Computed values

Within PBEsol, the Co-Ag-Al compound CoAg$_2$Al (P3m1, #156) (+1.5% strain applied along the [11$\bar{2}$0] axis) is found to have a unit-cell parameter a of 2.797 Å, a cell length c of 8.546 Å, a calculated density of 8.557 g/cm^3, a mean distance to the closest neighbouring atom of 2.561 Å, a min. Al–1NN distance of 2.402 Å and a longest center-to-vertex distance in the Al coordination polyhedron of 2.407 Å.
ZrPdSi2 (P4/mmm) was studied in PET-OMat-S (machine-learned potential), where its formation energy from the elements equals -0.57 eV per atom.
In experiments on BeCl2 (orthorhombic, Ibam), the density is 1.899 g/cm³ (298 K). BeCl2 (P-3m1) was studied in r²SCAN+D3(BJ), where its calculated density equals 2.568 g/cm^3, its mean distance to the closest neighbouring atom equals 2.251 Å, its unit-cell parameter a equals 3.239 Å, its cell length c equals 5.686 Å and its minimum nearest-neighbour distance for Be equals 2.251 Å.
NaS (Pm-3m) was studied in PBE (remark: doubtful: it includes the strain energy of another functional's geometry), where its energy per atom referenced to the P63/mmc structure equals 383.1 meV atom⁻¹.
Within HSE06@PBE, ordered Sn$_{0.5}$Ge$_{2.5}$N$_4$ (F$\bar{4}$3m, #216) (uniaxial [001] strain of +1.6%, laterally clamped) is found to have a calculated band gap of 2.27 eV.
dyscrasite (Ag$_3$Sb) (Pmm2, #25) (+2% biaxial strain in (100), no Poisson relaxation) was studied in r2SCAN, where its electronic density of states near the Fermi level (within about 0.2 eV) equals 0.317 states/eV per atom and its average in-plane stress (σ$_{xx}$ + σ$_{yy}$)/2 (tensile > 0) equals 3.093 GPa.
Within r2SCAN, LaKSiS$_4$ (P2$_1$/m, #11) ((001) biaxial strain, ε = +1.2%) is found to have a longest center-to-vertex distance in the Si coordination polyhedron of 2.130 Å and an out-of-plane strain ε$_⊥$ for the (001) orientation of -0.698 %.
ordered Ga$_{0.5}$Al$_{0.5}$Sb (P3m1, #156) was studied in PET-OMAD-S (machine-learned potential) (remark: without LO-TO splitting), where its highest optical phonon frequency at Γ equals 310 cm-1.
the scandium indium aluminum oxide ScIn$_2$AlO$_6$ (R3, #146) was studied in PBEsol, where its average volume per atom equals 11.2 Å³/atom.
Within LDA, ordered Sn$_{0.25}$Si$_{0.75}$ (R3m, #160) ((0001) biaxial strain, ε = +4.5%) is found to have an energy difference ΔE with respect to the unstrained lattice of 44.77 meV atom⁻¹ and an average in-plane stress (σ$_{xx}$ + σ$_{yy}$)/2 (tensile > 0) of 6.393 GPa.
A two-dimensional crystal of CuAuO$_4$F$_2$ was studied in LDA+U, where its calculated band gap equals 1.17 eV.
SbBN$_2$ (P$\bar{3}$m1, #164) was studied in rev-vdW-DF2, where its average volume per atom equals 14.0 Å³/atom.
ordered TiS$_{1.25}$Se$_{0.75}$ (P3m1, #156) (ordered P3m1 structure with 30% unlike-atom pairs) was studied in rev-vdW-DF2 (remark: doubtful: it includes the strain energy of another functional's geometry), where its relative energy taking the P3m1 atomic ordering with 25% unlike-species pairs as zero equals -9.158 meV atom⁻¹.
Within r2SCAN, LaErPAs (R3m) (remark: doubtful) is found to have an electronic density of states near the Fermi level (within about 0.2 eV) of 1.263 states/eV per atom and a spin polarization near the Fermi level of -90.10 %.
Within PBE+D3(BJ), ZrCdO$_2$Br$_2$ (P4mm, #99) (pressure: 1 GPa) is found to have an effective mass of electrons of 0.39 mₑ.
TiMo2Si6 (C222) (+1.5% shear strain between [010] and [001]) was studied in PBE, where its electronic density of states near the Fermi level (within about 0.2 eV) equals 0.385 states/eV per atom.
the Ru-Rh compound RuRh (R$\bar{3}$m, #166) was studied in PBE, where its average volume per atom equals 13.9 Å³/atom.
As measured, unstrained Co2Hf (Fd-3m) has a volume of 13.68 Å³/atom (diffraction). cubic Laves phase Co$_2$Hf (+1% strain applied along the [001] axis) was studied in PET-OMat-S (machine-learned potential), where its average volume per atom equals 13.5 Å³/atom.
alpha-quartz SiO$_2$ ((0001) biaxial strain, ε = -1%) was studied in PET-OMat-S (machine-learned potential), where its energy difference ΔE with respect to the unstrained lattice equals 0.790 meV atom⁻¹ and its average in-plane stress (σ$_{xx}$ + σ$_{yy}$)/2 (tensile > 0) equals -0.982 GPa.
Cd$_2$K$_4$CS$_2$ (P4/mmm, #123) was studied in PBE, where its average volume per atom equals 28.1 Å³/atom.
ordered Cd$_{0.25}$Zn$_{0.75}$S$_{0.75}$Se$_{0.25}$ (P3m1, #156) was studied in r2SCAN, where its calculated band gap equals 1.98 eV.
Within PBE, the niobium chromium nitride Nb$_7$CrN$_8$ (P$\bar{3}$m1, #164) (using the Mo$_7$CrN$_8$ cell parameters) is found to have an electronic density of states near the Fermi level (within about 0.4 eV) of 0.365 states/eV per atom.
SnPS$_3$ (P2$_1$/c, #14) was studied in PBE0@PBE, where its calculated minimum direct band gap equals 3.280 eV.
In the lab, GaN (wurtzite, P63mc) shows a band gap of 3.4 eV (at Γ). the gallium nitride GaN (P6$_3$/mmc, #194) was studied in PBEsol, where its calculated minimum direct band gap equals 1.357 eV.